crystal, symmetry, system, experiment, theory, result
tetragonal CeCu2Si2, I4/mmm, -, -, vdW-DF-cx, isotropic shear modulus 77.5 GPa; isotropic Young's modulus 193 GPa; isotropic Poisson's ratio 0.242; elastic constant C11 223 GPa; elastic constant C12 57.7 GPa; elastic constant C13 89.9 GPa
trigonal Ca3Ga3TaSi2O14, P321, -, volume = 12.35 Å³/atom (diffraction), rev-vdW-DF2, volume 12.4 Å³ per atom
monoclinic Na2Ti6O13, C2/m, geometry: r2SCAN, band gap = 3.5 eV (powder), CAM-B3LYP, calculated band gap 7.78 eV
braunite (Mn7SiO12), -, -, -, PBE0, calculated band gap 2.59 eV